Simulation summary

YOs2Si2 (I4/mmm), (100) surface, 8.2 Å film by DFT-PBEsol => surface energy 2.66 J/m^2
FLiO₄SiSr₂ (P2₁/m) by DFT (r2SCAN) => theoretical largest E_g near the Fermi energy 5.788 eV, theoretical occupied-unoccupied gap 5.788 eV
FeMg₂O₄ (Fddd) by DFT (LDA) => electronic DOS in a window of about ±0.4 eV centered on the Fermi energy 0.397 states/eV per atom, spin polarisation in the vicinity of the Fermi level 99.97 %, largest on-site spin moment 3.346 μB
CHf₂Rh₆ (Fm3̄m), neutral O interstitial defect (Oᵢ), 36 atoms/cell by DFT (LDA) => electronic DOS in a window of about ±0.4 eV centered on the Fermi energy 0.577 states/eV per atom
HfSSe₂TaTe (C2/m) by r²SCAN+D3(BJ) => calculated density 7.636 g/cm3, mean nearest-neighbour (NN) spacing 2.597 angstrom, cell parameter a 12.57 angstrom, cell parameter along the b axis 7.218 angstrom, cell parameter along the c axis 8.910 angstrom, interaxial angle β in the conventional cell 133.2 °
tetradymite Bi₂STe₂, Gd dopant on a Bi site (GdBi), 1 of 14 replaced by rVV10 => theoretical largest E_g near the Fermi energy 0.412 eV, theoretical occupied-unoccupied gap 0.412 eV; vs experiment: undoped Bi2STe2 (R-3m): band gap 0.22 eV (polycrystal, from the Seebeck coefficient against temperature)
Br₆KNaPb₂ (R3) by hybrid DFT (HSE06) => theoretical largest E_g near the Fermi energy 3.507 eV, theoretical occupied-unoccupied gap 3.507 eV
Ga₃La₄Rh (Pmm2), neutral vacant Rh site (VRh), supercell size: 32 atoms, reference: pure elements by hybrid DFT (HSE06) (remark: doubtful: it includes the strain energy of another functional's geometry) => defect formation energy 2.12 eV